Calculated properties

Q: What does DFT-PBEsol give for InGa5P6 in Cm?
A: The lattice constant a is 6.748 Å, the lattice constant b is 11.69 Å, the lattice constant c is 6.748 Å, the density is 4.295 g/cm³, the mean distance to the nearest neighbour is 2.365 Å and the β of the conventional cell is 109.5 °.

Q: What does DFT-PBE give for CoCuZnAl in P4mm, #99 (under 8 GPa)?
A: The lattice constant a is 2.839 Å, the lattice constant c is 5.881 Å, the density is 7.528 g/cm³, the mean distance to the nearest neighbour is 2.454 Å and the mean distance from the Co site to its 12 nearest neighbours is 2.577 Å.

Task: estimate the DFT-PBEsol result for Mg2ZnO3 in Pmmm, #47 (under 1.5 GPa).
Answer: lattice constant a 2.987 Å, lattice constant b 4.217 Å, lattice constant c 8.952 Å, density 4.771 g/cm³, mean distance to the nearest neighbour 2.102 Å and shortest distance from O to its first shell of neighbours 2.083 Å

Q: What does DFT-PBE give for AgInSeTe in I212121, #24 (biaxial ε∥ = -1.6%, (001) plane)?
A: The lattice constant a is 6.249 Å, the lattice constant b is 6.325 Å, the lattice constant c is 12.79 Å, the density is 5.638 g/cm³, the mean distance to the nearest neighbour is 2.702 Å and the shortest distance from Te to its first shell of neighbours is 2.788 Å.

Q: What does DFT-PBE give for Ti2AlC MAX phase in P63/mmc?
A: The lattice constant a is 3.066 Å, the lattice constant c is 13.74 Å, the density is 3.999 g/cm³, the mean distance to the nearest neighbour is 2.305 Å, the shortest distance from Al to its first shell of neighbours is 2.894 Å and the longest distance from Al to its first shell of neighbours is 3.066 Å.
Measurements on Ti2AlC (P63/mmc) find a = 3.056, c = 13.623 Å and a density of 4.11 g/cm³ (theoretical density from lattice parameters).

Task: estimate the DFT-PBE result for ordered Ge1.5Si1.5N4 in R3, #146 (biaxial ε∥ = -2.4%, (0001) plane).
Answer: lattice constant a 9.210 Å, lattice constant c 5.868 Å, density 4.787 g/cm³, mean distance to the nearest neighbour 1.754 Å, shortest distance from Si to its first shell of neighbours 1.727 Å and longest distance from Si to its first shell of neighbours 1.765 Å

Q: What does DFT-PBEsol give for CrTi2ZrN4 in P2/m?
A: The lattice constant a is 5.178 Å, the lattice constant b is 3.043 Å, the lattice constant c is 5.254 Å, the density is 6.281 g/cm³, the mean distance to the nearest neighbour is 2.106 Å and the β of the conventional cell is 109.6 °.

Q: What does DFT (r2SCAN) give for bixbyite In2O3 in Ia-3?
A: The lattice constant a is 10.18 Å, the density is 6.995 g/cm³, the mean distance to the nearest neighbour is 2.144 Å, the shortest distance from In to its first shell of neighbours is 2.139 Å and the longest distance from In to its first shell of neighbours is 2.233 Å.
In the lab, it shows a = 10.117 Å (cubic bixbyite) and a density of 7.179 g/cm³ (D5_3).

Task: estimate the PBE+U result for Ba5ScMn2O10 in I4/mmm, #139.
Answer: lattice constant a 5.512 Å and lattice constant c 19.10 Å

Task: estimate the DFT-PBE result for MgEr4Ni in F-43m, #216.
Answer: lattice constant a 13.47 Å
Experimentally, it has a = 13.543 Å (X-ray diffraction).

Q: What does DFT-PBEsol give for YRh3C in Pm-3m, #221 (+3% uniaxial strain parallel to [111])?
A: The lattice constant a is 4.138 Å, the density is 9.606 g/cm³, the mean distance to the nearest neighbour is 2.233 Å, the shortest distance from Rh to its first shell of neighbours is 2.069 Å, the longest distance from Rh to its first shell of neighbours is 2.069 Å and the mean transverse strain is -0.910 %.
As measured, unstrained YRh3C (Pm-3m) has a = 4.126 Å (powder).

Task: estimate the DFT-PBEsol result for Sr2ZnWO6 in P21/c (-0.75% uniaxial strain along [010]).
Answer: lattice constant a 5.622 Å, lattice constant b 5.565 Å, lattice constant c 9.718 Å, density 6.965 g/cm³, mean distance to the nearest neighbour 2.057 Å and shortest distance from W to its first shell of neighbours 1.924 Å
When Sr2ZnWO6 (P21/c) is measured, a = 5.632 Å (powder XRD, on the paper's own axes).